| compound | symmetry | case | theory | remark | result | experimental value |
|---|---|---|---|---|---|---|
| Mo3N6V2Zr | P3m1, #156 | - | DFT-HSE06 | - | calculated band gap 0.00 eV | - |
| CLiN | Cc, #9 | at a pressure of 0.5 GPa | DD-r²SCANH | - | calculated band gap 9.47 eV | - |
| C6H8N2O2 | P21/c, #14 | at a pressure of 6 GPa | PET-OMat-S+D3(BJ) (machine-learned potential) | without LO-TO splitting | highest zone-center phonon 3150 cm⁻¹ | - |
| CaPt3Si2 | P6/mmm | - | DFT-r2SCAN | - | calculated band gap 0.00 eV | - |
| stannite CdCu2GeSe4 | I-42m, #121 | - | PBE0 | - | calculated band gap 1.47 eV | band gap = 1.2 eV (tetragonal stannite, single crystal, 300 K, optical absorption) |
| NiPt3S8 | R-3m, #166 | +2.4% (10-10) biaxial strain, out-of-plane dimension fixed | PBEsol+DMFT | - | largest lasting moment of a d shell in the paramagnet 0.000 μB; largest instantaneous moment of a d shell 1.109 μB | - |
| AuAgPdSn | Ama2 | on the lattice of AuCuPdSn | DFT-r2SCAN | - | calculated band gap 0.00 eV | - |
| Cd2CsNaP2 | P4mm, #99 | - | B3PW91 | - | calculated band gap 1.29 eV | - |
| MoSiZr | P-62m, #189 | - | DFT-PBEsol | - | bulk modulus 188 GPa | - |
| RhNiZnGa | F-43m | - | SCAN | - | volume 12.4 Å³ per atom | - |
| Ta4Ti5 | I4/mmm | - | DFT-r2SCAN | - | volume 17.6 Å³ per atom | - |
| Ag3BiSe4 | Pmm2, #25 | - | SOGGA | doubtful: it includes the strain energy of another functional's geometry | energy relative to the I-42m order 33.45 meV/atom | - |
| MnFe5Pt2 | I4/mmm | - | WC | doubtful: it includes the strain energy of another functional's geometry | formation energy 0.01 eV per atom | - |
| Cs2AgBiCl6 double perovskite | Fm-3m | -1.5% biaxial strain in the (001) plane | evGW@r²SCAN | - | calculated band gap 3.90 eV | unstrained Cs2AgBiCl6 (elpasolite (double perovskite), Fm-3m): band gap = 2.77 eV (powder, indirect) |
| As2ClNdO4 | P4/mmm, #123 | - | PBEsol+SOC | - | calculated band gap 0.00 eV | - |
| Mg2OSc6 | Fm-3m, #225 | at a pressure of 4.5 GPa | DFT-PBEsol | - | volume 19.1 Å³ per atom | - |
| In2RhV5 | P-4m2, #115 | [100], [001] shear strain component = +1.5% | DFT-PBEsol | - | density of states within about 0.2 eV of the Fermi level 0.764 states/eV per atom; energy relative to the unstrained cell 0.358 meV/atom; shear stress 0.578 GPa | - |
| C2SnZnZr4 | P-6m2, #187 | - | BEEF-vdW | doubtful: it includes the strain energy of another functional's geometry | formation energy -0.69 eV per atom | - |
| NiPt2Ta | I4/mmm, #139 | [001] axis strained uniaxially by +3% | DFT-PBEsol | - | calculated band gap 0.00 eV | - |
| BiP3Pu4 | Pm-3m, #221 | - | DFT-PBEsol | - | calculated band gap 0.00 eV | - |
| InGaSe3 | P63/mmc | - | r²SCAN+D3(BJ) | doubtful: it includes the strain energy of another functional's geometry | formation energy -0.52 eV per atom | - |
| B5Al3PSb7 | Pmm2 | -2.4% uniaxial strain along [100] | MACE-MPA-0 (machine-learned potential) | - | energy relative to the unstrained cell 3.542 meV/atom; uniaxial stress, positive in tension -2.223 GPa | - |
| TiPt2S6 | R-3 | at 6 GPa | GFN1-xTB (tight binding) | doubtful: it relaxed to a cell whose proportions differ from the given one's by over 8% | volume 15.3 Å³ per atom | - |
| Cd3Cl3P | Pm, #6 | - | DFT-HSE06 | - | volume 31.6 Å³ per atom | Cd3Cl3P (P-3m1): volume = 25.71 Å³/atom (diffraction) |
| GeMo2Nb4Si3 | Cm, #8 | - | PET-OMat-S (machine-learned potential) | - | transverse speed of sound in a polycrystal 3.703 km/s; elastic Debye temperature 489.1 K | - |
| Br3ClH2Sc2 | P3m1, #156 | - | r²SCAN+D3(BJ) | doubtful | electron effective mass 2.01 electron masses | - |
| IrRh3W4 | Fmm2, #42 | - | DFT-r2SCAN | - | density 17.39 g/cm³; mean distance to the nearest neighbour 2.713 Å; lattice constant a 5.505 Å; lattice constant b 8.890 Å; lattice constant c 9.648 Å; mean distance from the Rh site to its 12 nearest neighbours 2.755 Å | - |
| ClF6Li | R-3, #148 | - | PET-MAD-S 1.6+D3(BJ) (machine-learned potential) | - | formation energy -1.17 eV per atom | - |
| C10H6N4O4 | Fmmm, #69 | - | rVV10 | - | calculated smallest direct gap 1.909 eV | - |
| ordered GaAs0.75Sb0.25 | P-4m2, #115 | constrained to the In4As3Sb lattice | DFT-PBEsol | - | calculated band gap 0.00 eV | GaAs0.75Sb0.25 (alloy, F-43m): band gap = 1.08 eV (film, 300 K, photoemission) |
| Cu2Fe4TaTi5 | I4/mmm, #139 | - | DFT (LDA) | doubtful: it includes the strain energy of another functional's geometry | formation energy -0.32 eV per atom | - |
| AuMgSn2 | Cmcm, #63 | - | DFT-r2SCAN | - | density 8.180 g/cm³; mean distance to the nearest neighbour 2.849 Å; lattice constant a 4.182 Å; lattice constant b 10.34 Å; lattice constant c 8.615 Å; mean distance from the Au site to its 9 nearest neighbours 2.937 Å | - |